DFT results

| Crystal | Symmetry | Case | Theory | Remark | Result | measured |
|---|---|---|---|---|---|---|
| In5Al2P5Sb2 | R3m, rhombohedral | As substitutional on P (As(P)) (site 3 of 5), As doping level: 20% | HSE | - | computed largest eigenvalue gap in the neighborhood of the Fermi level 0.234 eV; computed electronic gap between occupied and empty levels 0.234 eV | - |
| La2AgSi3 | P-6m2 | (11-20) surface, 4.2 Å film | r²SCAN | - | N(E) within ~0.2 eV of E_F 0.476 states/eV per atom | - |
| Mg2PdO4 | Imma, orthorhombic | Ca substitutional on Mg (Ca(Mg)) (6-fold site), 1/16 substitution | r²SCAN+D3(BJ) | - | substitutional energy 0.29 eV | - |
| Sr2InSn(110) surface | Fm-3m, cubic | slab thickness = 5.6 Å | HSE | - | vacuum work function 2.80 eV | - |
| Ni8CuSn2Sb | Cm | - | r²SCAN | - | a-axis lattice constant 22.19 Å; b-axis lattice constant 3.726 Å; unit-cell parameter c 3.742 Å | - |
| Sr2AuCu(100) surface | P2_1/m, monoclinic | slab thickness = 11.5 Å | r²SCAN | - | vacuum work function 2.95 eV | - |
| Ti2Pd | - | film with its surfaces parallel to the (101) planes, thickness ≈ 12 Å, Bi substituted for the outermost Ti | HISS | - | N(E) within ~0.2 eV of E_F 0.526 states/eV per atom | - |
| TiRu2Ge | - | film with its surfaces parallel to the (110) planes, thickness ≈ 8 Å, Pb substituted for the outermost Ge | optB86b-vdW | - | N(E) within ~0.2 eV of E_F 0.652 states/eV per atom | - |
| Mn2Ir | - | film with its surfaces parallel to the (010) planes, thickness ≈ 7 Å, Pt substituted for the outermost Ir | GGA-PBEsol | doubtful | total magnetic moment per atom 1.20 μB per atom | - |
| SnGe9Si2 | Cm, monoclinic | Bi substitutional on Ge (Bi(Ge)) (site 4 of 9), 1/27 substitution | revTPSS | doubtful: it includes the strain energy of another functional's geometry | substitutional energy 1.28 eV | - |
| CaMgPd2Si2 | P-3m1, trigonal | Au substitutional on Pd (Au(Pd)), 1/18 substitution | HLE17 | - | N(E) within ~0.4 eV of E_F 0.424 states/eV per atom | - |
| Ti2TaMo6(001) surface | C2/m, monoclinic | slab thickness = 8.2 Å | r²SCAN | - | vacuum work function 3.71 eV | - |
| Pt2Al | Pnma, orthorhombic | - | GGA-PBEsol | - | volume per atom 14.4 Å³/atom | - |
| YZrP2(10-10) surface | R-3m, rhombohedral | slab thickness = 8.8 Å | PET-OMat-S (machine-learned potential) | - | surface formation energy 1.66 J m-2 | - |
| Al2BAs3 | I-4m2 | Si substituting for B, 1 in 5 | GGA-PBEsol | - | substitutional energy -0.59 eV | - |
| KHO | P2_1/c, monoclinic | - | r²SCAN+rVV10 | - | volume per atom 13.2 Å³/atom | volume 14.04 Å³/atom (diffraction) |